Calculated properties

crystal	space group	system	method	theoretical electronic band gap [eV]	experiment
orthorhombic CsCdAs	Cmcm, orthorhombic	-	HSE	0.8	-
cubic Li3Bi	Fm-3m	-	HSE	0.8	band gap 0.7 eV (thermal gap)
hexagonal CsScSb2	P-6m2, hexagonal	-	r²SCAN	0.1	-
monoclinic KBiSe2	C2/c, monoclinic	-	HSE	1.9	KBiSe2 (R-3m): band gap 1.09 eV (powder, diffuse reflectance)
CaBeNF	I212121	-	r2SCANh	4.1	-
tetragonal Na2RaSb2	I4/mmm, tetragonal	-	HSE	0.2	-
orthorhombic Pt5Al3	Cmmm, orthorhombic	-	GGA-PBE	0.0	-
tetragonal ZnCo4O5	I-4, tetragonal	-	r2SCAN+U	1.4	-
BaMg4SiP2	P4/mmm	-	HSE	0.9	-
MgOs3B4	Cmcm	-	GGA-PBE	0.0	-
cubic Ta4Co3Sn4	P-43m, cubic	-	r²SCAN	0.0	-
orthorhombic Cs2SrCaBi2	Pccm, orthorhombic	-	HSE	1.5	-
monoclinic BaReO3Cl3	P21, monoclinic	-	r²SCAN	2.8	-
wurtzite BeSe	P63mc	-	HSEsol	3.9	BeSe (F-43m): band gap 4.2 eV
orthorhombic AlB3O6	Imm2, orthorhombic	-	HSE	6.7	-
cubic Ta4Ni3Zn	Fm-3m, cubic	-	r²SCAN	0.0	-
orthorhombic Cu2N2ICl	Pmn21, orthorhombic	-	HSE	2.7	-
orthorhombic Ba2ZnS3	Cmcm, orthorhombic	-	HSEsol	2.9	Ba2ZnS3 (Pnma): band gap 3.18 eV (powder, optical absorption spectrum)
trigonal RbAg3S2	P-3m1, trigonal	-	r²SCAN	2.2	-
orthorhombic RaGe	Cmcm, orthorhombic	-	r²SCAN	0.0	-
orthorhombic YWN3	Ama2, orthorhombic	start: r²SCAN	GW (G₀W₀@r2SCAN)	2.4	-
orthorhombic RaSrHf2O6	Cmmm, orthorhombic	spin polarisation off	r²SCAN	4.3	-
Pd2SeS3	P1	-	DD-r2SCANH with spin-orbit coupling	1.1	-
monoclinic BeGeN2	Cm, monoclinic	-	HSE	4.7	BeGeN2 (Pmc21): band gap 4.9 eV (powder, diffuse reflectance)
orthorhombic BaCuS2	Cmce, orthorhombic	-	HSE	1.4	-
orthorhombic Li2PtO2	Immm, orthorhombic	-	r²SCAN	2.0	-
monoclinic OsO2F	C2, monoclinic	-	r2SCAN+rVV10	0.1	-
rhombohedral TlLuTe2	R3m, rhombohedral	-	HSE	1.0	-
trigonal GeSb2As2Te4	P3m1, trigonal	-	vdW-DF3-opt2	0.0	-
triclinic HgSc2Se4	P-1, triclinic	-	r2SCAN+rVV10	0.9	-
triclinic Na3BO3	P-1, triclinic	-	HSE	4.8	-
monoclinic IrOF3	Cc, monoclinic	-	r²SCAN	0.2	-